{"formula": "pyrite-type NiSe2", "sg": "Pa-3", "xc": "r2SCAN", "spin polarisation of a current along its best direction [%]": 0.0, "largest altermagnetic splitting [eV]": 0.00, "mean altermagnetic splitting [eV]": 0.000, "lead of the best altermagnetic order over the best other [meV per magnetic atom]": -1.9}
{"formula": "LaEuO₂Se", "sg": "Cmcm", "xc": "the free ion's multiplets", "free f ion's effective moment at 300 K [μB]": 3.1}
{"formula": "Ba2SnTcO6", "sg": "P4/mmm", "xc": "r2SCAN", "net moment [μB/atom]": 0.00}
{"formula": "CdVF₄", "sg": "I4₁md", "xc": "r2SCAN", "volume [Å³/atom]": 13.8}
{"formula": "antifluorite dicalcium silicide", "xc": "the RPA on formation and cohesion (on PBEsol's orbitals)", "formation energy by the RPA [eV per atom]": -0.48, "cohesive energy by the RPA [eV per atom]": 2.94, "lab value": "Ca2Si (Pnma): formation enthalpy = -168 kJ/mol (powder, 298 K, Knudsen effusion mass spectrometry and microbalance)"}
{"formula": "SrMgGeSe₄", "sg": "Ama2", "xc": "PBE", "volume [Å³/atom]": 28.4}
{"formula": "Ba₂PdTiO₅", "sg": "Pmm2", "case": "share: 15", "xc": "HSE06 with 15% exact exchange", "band gap by HSE06 with 15% exact exchange [eV]": 0.73}
{"formula": "NaZn(CO3)(OH)", "sg": "Pc", "xc": "HSE06", "calculated least direct gap [eV]": 5.70}
{"formula": "AlHSe", "sg": "Pbca", "xc": "r²SCAN+rVV10", "volume [Å³/atom]": 19.2}
{"formula": "BaPdSi₂O₆", "sg": "I4/mmm", "xc": "r²SCAN+rVV10", "energy of formation [eV/atom]": -2.67}
{"formula": "SrLaTaO₅", "sg": "Cmc2₁", "xc": "HSE06", "calculated least direct gap [eV]": 4.57}
{"formula": "RbLuO₂", "sg": "R-3m", "xc": "PBE", "volume [Å³/atom]": 16.7, "lab value": "volume = 15.98 Å³/atom (diffraction)"}
{"formula": "Rb₃Bi₂Br₉", "sg": "P-3m1", "xc": "PBE", "net moment [μB/atom]": 0.00}
{"formula": "KY2AsTe2", "sg": "P-3m1", "xc": "PBE", "energy of formation [eV/atom]": -1.44}
{"formula": "BaRu₂Ge₂", "sg": "P6₂22", "xc": "r2SCAN", "volume [Å³/atom]": 21.6}
{"formula": "monoclinic barium bismuthate", "sg": "C2/m", "xc": "HSE06", "calculated band gap [eV]": 0.93}
{"formula": "Na2Ti3Cl8", "sg": "R3m", "xc": "r2SCAN", "largest atomic moment [μB]": 1.11, "magnetisation [T]": 0.00, "lead of parallel spins over the best other order [meV per magnetic atom]": -46}
{"formula": "TiSnO₃", "sg": "R-3", "xc": "r²SCAN+U", "net moment [μB/atom]": 0.00}
{"formula": "Nd₂PtIn", "sg": "Fm-3m", "xc": "r2SCAN", "volume [Å³/atom]": 26.1}
{"formula": "Ba₂C₂S", "sg": "P4/nmm", "xc": "r2SCAN", "volume [Å³/atom]": 27.3}
{"formula": "Sc₆Co₆Ni₁₆Al", "sg": "Fm-3m", "xc": "r2SCAN", "net moment [μB/atom]": 0.44}
{"formula": "Ta₄WOsB₄", "sg": "P4/mnc", "xc": "PBE", "energy of formation [eV/atom]": -0.65}
{"formula": "Nd₅GeSb₃", "sg": "P6₃/mcm", "xc": "r2SCAN", "remark": "4f levels left out", "calculated band gap [eV]": 0.00}
{"formula": "HfNi2Be3", "sg": "Cmmm", "case": "no spin", "xc": "r2SCAN", "volume [Å³/atom]": 10.8}
{"formula": "(C₄H₈O₂)(Cl₂)", "sg": "C2/m", "xc": "r²SCAN+D4", "net moment [μB/atom]": 0.00}
{"formula": "MnFeOF3", "sg": "P-1", "xc": "r²SCAN+U", "volume [Å³/atom]": 11.0}
{"formula": "SrAc2ThO6", "sg": "P-3m1", "xc": "r2SCAN", "energy of formation [eV/atom]": -3.61}
{"formula": "BaRu₂O₅Cl₂", "sg": "C2", "xc": "r2SCAN", "energy of formation [eV/atom]": -1.47}
{"formula": "rock-salt lead polonide", "xc": "HSE06", "calculated band gap [eV]": 0.65}
{"formula": "YScCu₄Si₄", "sg": "P4/mmm", "xc": "PBE", "shear modulus [GPa]": 70, "Young's modulus [GPa]": 175}
{"formula": "PbLa₂Se₄", "sg": "I-42d", "xc": "r²SCAN+rVV10", "net moment [μB/atom]": 0.00}
{"formula": "vanadium monoxide", "sg": "R-3m", "xc": "PBE+U", "net moment [μB/atom]": 0.00}